Formula & Symmetry & System & Functional & Remark & Result & experiment \\
\hline
cubic thallium iodide & - & I_i⁰, 32-atom cell & DFT-r2SCAN & doubtful & net spin moment of the cell 1.001 μB; largest spin moment on one atom 0.254 μB & - \\
monoclinic Pt2SnSe6 & #12 & atomically thin sheet, 1 layer & PBE+D3(BJ) & - & ionization potential 5.4 eV & - \\
tetragonal Al8YLa3 & #115 & - & DFT-PBE & - & energy of formation -0.5 eV per atom & - \\
(10-10)-oriented trigonal Al3Pt2 surface & #164 & 10.9 Å film & DFT-PBE & - & density of states within about 0.2 eV of the Fermi level 0.288 states/eV per atom & - \\
cubic Rh2Y & #227 & La_Y, 12.5% La & DFT-PBE & - & density of states within about 0.4 eV of the Fermi level 0.695 states/eV per atom & - \\
(11-20)-oriented wurtzite beryllium oxide surface & - & 13.5 Å film & Tersoff (force field) & - & surface energy 0.9 J/m² & - \\
orthorhombic AlNbO4 (aluminum niobate) & #65 & Mo_Nb, under +2% of biaxial strain in the (001) plane ({001} on the underlying tetragonal axes), 1 in 4 & DFT-PBE & - & lattice constant a 6.561 Å; lattice constant b 6.717 Å; lattice constant c 2.939 Å; mean distance from the doped site to its 6 nearest neighbours 1.987 Å; change in volume per atom -0.952 % & - \\
(11-20)-oriented rhombohedral CoPtO2 surface & #166 & 8.6 Å film & r²SCAN+rVV10 & doubtful: it includes the strain energy of another functional's geometry & surface energy 2.3 J/m² & - \\
monoclinic Ge3Si3N8 & #6 & C_N (site 7 of 8), 1 in 16 & DFT-PBE & - & net spin moment of the cell 1 μB; largest spin moment on one atom 0.229 μB & - \\
(11-20)-oriented trigonal Nb2CN surface & #156 & 8.1 Å film & DFT-PBEsol & - & surface energy 1.7 J/m² & - \\
orthorhombic Ti2ZrHfO8 & #21 & - & DFT-r2SCAN & - & calculated band gap 2.6 eV & - \\
monoclinic Ga2AlIn3P3As3 & #8 & - & RPBE & doubtful: it includes the strain energy of another functional's geometry & energy of mixing from InAlPAs and InGaPAs in the R3m structure 1.857 meV/atom & - \\
trigonal AlGaNP & #156 & P_i⁰, under +0.8% of biaxial strain in the (0001) plane, 32-atom cell, from the pure elements & MACE-MPA-0 (machine-learned potential) & - & defect formation energy 2.1 eV & - \\
rhombohedral Sb2Te3 (antimony telluride) & #166 & atomically thin sheet, 3 layers & DFT (LDA) & - & calculated smallest direct gap 0.240 eV & - \\
rhombohedral InScY2N4 & #160 & Va_In⁰, 32-atom cell, from the pure elements & DFT-PBEsol & - & defect formation energy 5.3 eV & - \\
Sr2CaMoO6 & Fm-3m & - & PET-OMAD-S (machine-learned potential) & - & volume 14 Å³ per atom & Sr2CaMoO6 (P21/c): volume = 13.79 Å³/atom (diffraction) \\
(10-10)-oriented trigonal SnGe3 surface & #164 & 10.8 Å film, hydrogen-capped & DFT (LDA) & - & ionization potential 4.0 eV & - \\
rhombohedral tungsten disulfide & - & atomically thin sheet, 4 layers & DFT-PBE & doubtful & electron affinity 3.9 eV & - \\
cubic Zn4Li4As3P & #215 & - & PET-OMat-S (machine-learned potential) & - & energy of formation -0.5 eV per atom & - \\
monoclinic ICl3F12 & #8 & - & rev-vdW-DF2 & - & volume 15 Å³ per atom & - \\
trigonal ZnMg2O3 & #164 & - & HSE06+D3(BJ) & - & calculated widest gap near the Fermi level 4.867 eV; calculated gap between filled and empty levels 4.867 eV & - \\
TiGeSi & C2/c & (001) surface, 10.8 Å film & PET-MAD-S 1.6 (machine-learned potential) & - & surface energy 1.7 J/m² & - \\
tetragonal Cd3F2Br4 & #139 & - & DFT-PBE & - & calculated band gap 1.7 eV & - \\
(110)-oriented ZB gallium arsenide surface & - & 18.3 Å film & DFT-PBE & - & surface energy 0.6 J/m² & surface energy = 0.86 J/m² (zinc-blende, (110) face) \\
(100)-oriented MnP-type palladium monosilicide surface & - & 5.5 Å film & WC & - & work function 4.9 eV & - \\
La2Ni4SiGe3 & Amm2 & - & DFT-PBEsol & doubtful & density of states within about 0.4 eV of the Fermi level 0.738 states/eV per atom & - \\
tetragonal Al2AsP & #115 & As_P⁰, 32-atom cell, from the pure elements & DFT-PBEsol & - & defect formation energy 0.3 eV & - \\
hexagonal Mo3NaSe3 & #176 & Ca_Na, 1 in 4 & DFT-PBE & - & calculated gap between filled and empty levels 0.000 eV & - \\
(11-20)-oriented rhombohedral AlInSb2 surface & #160 & 4.5 Å film & PBE+D3 & doubtful: it includes the strain energy of another functional's geometry & surface energy 0.5 J/m² & - \\
monoclinic Nb5S8 & #12 & atomically thin sheet, 1 layer & PBE+D3(BJ) & - & cleavage energy 0.6 J/m² & - \\
tetragonal SnIn & #123 & - & DFT-r2SCAN & doubtful: the cell and its end members may not have kept one structure & energy of mixing from In and Sn in the I4/mmm structure 3.593 meV/atom & - \\
monoclinic SnGeS4 & #10 & atomically thin sheet, 1 layer & PBE+D3(BJ) & - & mean distance to the nearest neighbour 2.461 Å; height between the outermost atoms 2.920 Å; lattice constant a 3.540 Å; lattice constant b 6.147 Å & - \\